Calculated properties

## orthorhombic bismuth antimonate (Cmmm), +2.4% uniaxial strain parallel to [001]
DFT (PBE) results
theoretical lowest direct band-gap energy E_dir: 1.656 eV

## In2AlSbAs2 (I-4m2)
PBE0 results
theoretical lowest direct band-gap energy E_dir: 1.005 eV

## monoclinic Ge2SiN4 (Pm)
HSE06@PBE results
theoretical lowest direct band-gap energy E_dir: 4.394 eV

## tetragonal PbTiO2S (P4/mmm)
MS2 results
theoretical lowest direct band-gap energy E_dir: 0.367 eV

## orthorhombic SiGe (Pnma)
DFT (PBE) results
theoretical lowest direct band-gap energy E_dir: 0.266 eV

## wurtzite aluminum nitride
GW (G0W0@PBE) results
theoretical lowest direct band-gap energy E_dir: 5.663 eV
experimental value: band gap = 6.3 eV (hexagonal)

## TiGeO4 (P-421m), -0.75% biaxial strain in the (001) plane
PBE0 results
theoretical lowest direct band-gap energy E_dir: 3.949 eV

## monoclinic W2Mo2S5Te3 (Cm), (010)-plane biaxial strain: +1.5%
DFT-LDA results
theoretical lowest direct band-gap energy E_dir: 1.168 eV

## trigonal Ge3Si (P3m1)
hybrid DFT (HSE06) results
theoretical lowest direct band-gap energy E_dir: 0.970 eV

## tetragonal HfZr3O8 (I-42m), P = 12 GPa
HSE06@PBE results
theoretical lowest direct band-gap energy E_dir: 6.115 eV

## tetragonal Ti2Pt2GeSi (P-4m2), +1.5% biaxial strain parallel to (001), zero out-of-plane strain
B3LYP results
theoretical lowest direct band-gap energy E_dir: 2.041 eV

## wurtzite GaN (P63mc)
GW (G0W0@PBEsol) results
theoretical lowest direct band-gap energy E_dir: 3.155 eV
experimental value: band gap = 3.36 eV (300 K, direct)

## hexagonal SnMoS4 (P-6m2), P = 0.5 GPa
HSE06@PBE results
theoretical lowest direct band-gap energy E_dir: 1.626 eV

## Sr2TiSnO6 (I4/m), +0.8% uniaxial strain along [100]
r2SCANh results
theoretical lowest direct band-gap energy E_dir: 4.420 eV

## monoclinic InGa3Al2N6 (Cm)
PBE0@PBE results
theoretical lowest direct band-gap energy E_dir: 3.676 eV

## β-GaSe (P63/mmc), +2% biaxial strain in the (0001) plane
PBE+D3(BJ) results
theoretical lowest direct band-gap energy E_dir: 0.387 eV
experimental value: unstrained GaSe (P63/mmc): smallest direct gap = 1.97 eV (powder, diffuse reflectance)